First-principles data

Calculations on CdIn2SiO6 (space group R3) (+1.5% biaxial strain in the (0001) plane) with DFT-r2SCAN yield a lowest zone-centre optic mode frequency (negative when imaginary) of 99.15 cm⁻¹, an ε_∞ (isotropic average) of 4.292, a static refractive index n(0) averaged over directions of 2.072 and an optical birefringence (extraordinary minus ordinary) of -0.075.
With DFT-PBEsol, we obtain for AlPdSr2 (space group R3m) a (ρλ)_avg over directions of 17.33 10⁻¹⁶ Ω m², a bulk resistivity × MFP, basal plane of 16.05 10⁻¹⁶ Ω m², a c-axis resistivity–mean free path product of 20.64 10⁻¹⁶ Ω m², a VRH Poisson's ratio of 0.379, a polycrystalline longitudinal elastic wave velocity v_l of 2.919 km/s and a transverse wave speed c_T in a polycrystalline solid of 1.289 km/s.
Calculations on GaInLi2Se4 (space group I-42m) with DFT-r2SCAN yield a CBM effective mass of 0.19 mₑ.
With DFT-HSE06, we obtain for Bi2InTl (space group I-42d) a density of electronic states g(E) within roughly 0.2 eV on either side of the Fermi level of 0.074 states/eV per atom.
Calculations on AlCuIrMg (space group F-43m) with MACE-MPA-0 (machine-learned potential) yield a V/N of 14 Å³ per atom.
Calculations on C3Sc2Zr4 (space group C2/m) with DFT-PBEsol yield a ΔE_f of -0.6 eV/atom.
With PBEsol+D3(BJ), we obtain for HgMg2O3 (space group P42/mmc) a calculated bandgap energy of 0.6 eV.
With DFT-PBEsol, we obtain for Hg2ZnSe3 (space group Cm) a V/N of 27 Å³ per atom.
Calculations on Ba2As (space group I4/mmm) (+1.5% biaxial strain in the (100) plane) with DFT-PBEsol yield a V/N of 36 Å³ per atom. Experimentally, unstrained Ba2As (I4/mmm) has a volume of 38.07 Å³/atom (diffraction).
With DFT-r2SCAN, we obtain for CdInPS (space group R3m) an a of 4.164 angstrom, a c-axis lattice parameter of 20.47 angstrom, a density ρ of 4.704 g cm⁻³ and an average nearest-neighbour interatomic distance of 2.536 angstrom.
Calculations on Ta4Cr (space group R-3m) with DFT-r2SCAN (remark: without LO-TO splitting) yield a highest-frequency Γ mode without LO–TO splitting of 227 cm⁻¹.
With DFT-r2SCAN, we obtain for IO6PtRb (space group P312) a total (electronic + ionic) dielectric constant of 7.
Calculations on BrCl2K (space group R-3m) with PET-OMAD-S (machine-learned potential) yield a ΔE_f of -1.1 eV/atom.
With DFT-HSE06, we obtain for chalcopyrite copper indium diselenide a calculated minimum vertical band gap of 0.772 eV. Measurements on it find a band gap of 1.05 eV (chalcopyrite).
Calculations on Pb2Sn2SeS2Te (space group Cm) with DFT-r2SCAN yield a calculated bandgap energy of 0.4 eV.
With DFT-r2SCAN, we obtain for CoPdNi4 (space group Cmmm) (+1.5% biaxial strain in the (001) plane) a distance from Co to its farthest first-shell neighbor of 2.597 angstrom and an ε_zz (z normal to the (001) plane) of -0.892 %.
Calculations on Y4NS3 (space group I4/mmm) with r²SCAN+SOC yield a calculated bandgap energy of 0.0 eV.
Calculations on Ba2In2O5 (space group Ima2) (+1.2% uniaxial strain along [100]) with DFT-PBEsol (remark: doubtful) yield a total (electronic + ionic) dielectric constant of 16.
Calculations on Sc2GaAl2N5 (space group R3m) with DFT-HSE06 yield a CBM effective mass of 0.46 mₑ.
With HSE06+D3(BJ), we obtain for IrSe4Sn (space group C2/m) ((100)-plane biaxial strain: +0.8%) a density of electronic states g(E) within roughly 0.2 eV on either side of the Fermi level of 0.391 states/eV per atom, a total energy per atom referenced to zero strain of 1.502 meV atom⁻¹ and a mean in-plane normal stress in the tension-positive convention of 1.393 GPa.
With DFT-PBEsol, we obtain for ordered CaS0.25Se0.75 (space group Cmmm) a V/N of 25 Å³ per atom.
Calculations on CuNi2Si (space group I4/mmm) with vdW-DF-cx (remark: doubtful: it includes the strain energy of another functional's geometry) yield a ΔE_f of -0.4 eV/atom.
With DFT-PBEsol, we obtain for ordered In0.5Ga0.5Sb (space group C222) a bulk modulus of 58 GPa.
With MGGAC, we obtain for magnesium silver antimonide (MgAgSb) (space group P63mc) a density of electronic states g(E) within roughly 0.2 eV on either side of the Fermi level of 0.083 states/eV per atom.
With DFT-HSE06, we obtain for ordered PdGe0.5Si0.5 (space group P4mm) a density of electronic states g(E) within roughly 0.2 eV on either side of the Fermi level of 0.197 states/eV per atom.
With MS1, we obtain for CuInPd4 (space group P3m1) (lattice parameters set to Ag4CuIn values) (remark: doubtful: the cells may be in different spin or electronic states, so their differences needn't come from the stated change) a density of electronic states g(E) within roughly 0.2 eV on either side of the Fermi level of 1.096 states/eV per atom.
With DFT-PBEsol, we obtain for CdLu (space group R-3m) a density of electronic states g(E) within roughly 0.4 eV on either side of the Fermi level of 0.773 states/eV per atom.
With DFT-PBEsol, we obtain for Al3GaP3Sb (space group Cm) (remark: doubtful: the gap is so narrow that the bands may be inverted) a CBM effective mass of 0.16 mₑ.
With DFT-r2SCAN, we obtain for MoSSe (space group Pnma) a density of electronic states g(E) within roughly 0.4 eV on either side of the Fermi level of 0.393 states/eV per atom.
Calculations on Ir4P4STe3 (space group R3) ((0001)-plane biaxial strain: -1.5%) with BLYP yield a total energy per atom referenced to zero strain of 6.608 meV atom⁻¹ and a mean in-plane normal stress in the tension-positive convention of -3.717 GPa.
Calculations on AuH5Rb2 (space group I4mm) ((001)-plane biaxial strain: +2.4%) with HISS+SOC yield a lowest zone-centre optic mode frequency (negative when imaginary) of 60.20 cm⁻¹.
Calculations on At2Zn (space group I-42d) with DSH yield a calculated bandgap energy of 3.5 eV.